Calculated properties

According to vdW-DF3-opt2, α-WSnO4 (+1.5% biaxial strain parallel to (001), zero out-of-plane strain) has a computed minimum direct energy gap of 1.870 eV. When unstrained WSnO4 (β, cubic, P213) is measured, the band gap is 2.6 eV. At the HSE06 level, wolframite-type GaTaO4 (P2/c) (-0.5% uniaxial strain along [100]) shows a computed minimum direct energy gap of 5.389 eV. According to PBEsol, ordered Cd0.4Zn0.6O (Cm, #8) (remark: doubtful: the gap is so narrow that the bands may be crossed or inverted) has a computed minimum direct energy gap of 0.061 eV. As measured, Cd0.4Zn0.6O (alloy, wurtzite, P63mc) has an optical gap of 2.95 eV (direct, electrodeposited polycrystalline film, optical transmission). According to M05-2X, TaGaSeCl4 (C2, #5) has a computed minimum direct energy gap of 4.985 eV. At the DD-RSH-CAM level, scheelite-type scandium vanadate (I41/a, #88) (ε_biax = +2% in the (110) plane) shows a computed minimum direct energy gap of 4.888 eV. Experimentally, unstrained ScVO4 (I41/amd) has an optical gap of 3.49 eV (77 K, lowest band of the luminescence excitation spectrum). According to r2SCAN, RbNaMg2As2 (P4mm) has a computed minimum direct energy gap of 1.357 eV. According to MGGAC, Ag2GeS3 (Cc, #9) (ε_biax = -0.5% in the (010) plane) has a computed minimum direct energy gap of 1.393 eV. Experiment gives unstrained Ag2GeS3 (Cmc21) a smallest direct gap of 2.13 eV (powder, UV-vis diffuse reflectance). According to HSE06+D3(BJ), Sb2Se2Te (R-3m, #166) (-3% axial strain along [0001] at fixed cross-section) has a computed minimum direct energy gap of 0.395 eV. At the rVV10 level, Hf2PtSe3STe2 (Cm, #8) (+3% biaxial strain parallel to (001), zero out-of-plane strain) shows a computed minimum direct energy gap of 0.625 eV. At the LDA level, magnesium zinc telluride (MgZn2Te3) (P-4m2, #115) shows a computed minimum direct energy gap of 1.299 eV. At the r²SCAN-L level, ordered Cd0.5Mg0.5S (Pmn21, #31) shows a computed minimum direct energy gap of 2.277 eV. According to PBEsol0, Zr2N2O (C2/m) has a computed minimum direct energy gap of 4.274 eV. According to HSE06, SrSbS2Cl (C2/m, #12) has a computed minimum direct energy gap of 2.225 eV. At the r²SCANh level, potassium sodium gold oxide (K2NaAuO) (P4/mmm, #123) shows a computed minimum direct energy gap of 1.749 eV. According to WC, Al3NPAs (Imm2, #44) ([010] axis strained uniaxially by +0.5%) has a computed minimum direct energy gap of 0.431 eV. At the AM05 level, Ba2ScSbO6 (Fm-3m, #225) shows a computed minimum direct energy gap of 3.552 eV. Experimentally, it has a band gap of 4.2 eV (powder, diffuse reflectance). At the r2SCAN level, BaSrAsI (R3m, #160) (ε_biax = +1.6% in the (11-20) plane) shows a computed minimum direct energy gap of 1.698 eV. At the OFR2 level, GaBP2 (R3m, #160) ([1-100] axis strained uniaxially by +3%) shows a computed minimum direct energy gap of 1.004 eV. According to r2SCAN, ordered Cs0.5K1.5Te (P-4m2, #115) (lattice parameters set to CsK3Se2 values) has a computed minimum direct energy gap of 2.755 eV. At the DD-RSH-CAM level, ordered Cd0.75Zn0.25Te (I-42m, #121) shows a computed minimum direct energy gap of 1.832 eV. At the PBEsol level, strontium silver magnesium phosphide (Sr3Ag2Mg2P4) (P-3m1, #164) shows a computed minimum direct energy gap of 0.617 eV. At the HSE06+D3 level, krypton (Kr) (P63/mmc, #194) (P = 2 GPa) shows a computed minimum direct energy gap of 8.850 eV. Experimentally, Kr (solid, Fm-3m) at ambient pressure has a band gap of 11.6 eV (single crystal). At the PBEsol level, beryllium sulphide (BeS) (P42/mnm, #136) (+1% axial strain along [001] at fixed cross-section) shows a computed minimum direct energy gap of 3.747 eV. At the HSE06 level, Cd2Mg2SSe3 (P3m1, #156) shows a computed minimum direct energy gap of 2.249 eV.